Simulation summary

| Formula | Space group | System | Theory | Remark | Bulk modulus [GPa] | experimental value |
|---|---|---|---|---|---|---|
| Ti2Co3NiSi4 | #21 | - | SevenNet-l3i5 (machine-learned potential) | - | 197 | - |
| MgMnRh2 | Fm-3m | on the lattice of MgTaRh2 | PBEsol | - | 102 | - |
| CdSe | R3m | - | PBEsol | - | 52 | CdSe (wurtzite, P63mc): bulk modulus 53 GPa |
| HgCd6Te7 | I-4m2 | - | MACE-MPA-0 (machine-learned potential) | - | 34 | - |
| WNi2Zn3 | #123 | - | PBEsol | - | 186 | - |
| ScNiC2 | #38 | - | r2SCAN | - | 182 | - |
| KInBiH | #156 | - | LDA | - | 23 | - |
| WCo8 | #139 | - | r2SCAN | - | 170 | - |
| IrRu4Ag | #156 | - | PBEsol | - | 283 | - |
| Hf2ZnAl | Pmmm | - | PBEsol | - | 117 | - |
| YAgO2 | #166 | - | r2SCAN | - | 116 | - |
| MoRu6Co | #35 | - | MACE-MPA-0 (machine-learned potential) | - | 315 | - |
| CrCd3 | Pm-3m | - | r2SCAN | not the ground state | 68 | - |
| Ca2AgBiS4 | #10 | cell parameters taken from Ca2AgBiSe4 | PET-MAD-S 1.6 (machine-learned potential) | - | 39 | - |
| NiCu3InBi | P3m1 | - | PET-OMat-S (machine-learned potential) | doubtful: it relaxed to a cell whose proportions differ from the given one's by over 8% | 74 | - |
| Al3S4 | #65 | - | PBEsol | - | 77 | - |
| Ta4CoFe3 | #139 | - | MACE-MPA-0 (machine-learned potential) | - | 211 | - |
| Mn6O | #162 | - | PBEsol | - | 306 | - |
| ordered Cd0.625Hg0.375S | #156 | - | PET-OMat-S+D3(BJ) (machine-learned potential) | - | 58 | - |
| Ir7Pb | #225 | - | PET-OMAD-S (machine-learned potential) | - | 346 | - |
| C18F12 | #15 | - | rVV10 | - | 12 | - |
| Cu2MnTiS4 | #42 | - | SevenNet-0+D3(BJ) (machine-learned potential) | - | 62 | - |
| BaNbB4 | #191 | - | r2SCAN | - | 167 | - |
| Mo3C | #62 | - | PET-OMat-S (machine-learned potential) | - | 278 | - |
| Ag2Ge4O9 | #29 | - | PBEsol | - | 87 | - |
| CoPt2Pd2 | I4/mmm | - | SevenNet-l3i5 (machine-learned potential) | - | 211 | - |
| TiCu4Cd | F-43m | - | r2SCAN | - | 143 | - |
| Hf3TaAl2C2 | #187 | - | PET-OMAD-S (machine-learned potential) | - | 139 | - |
| Ru5Pt4Mn | #123 | - | MACE-MPA-0 (machine-learned potential) | not the ground state | 277 | - |
| Ta2Cu | Fmmm | - | MACE-MPA-0 (machine-learned potential) | - | 157 | - |
| RuGe | P6/mmm | - | PBEsol | - | 187 | - |
| CaZnAs | #12 | - | SevenNet-l3i5+D3(BJ) (machine-learned potential) | - | 53 | - |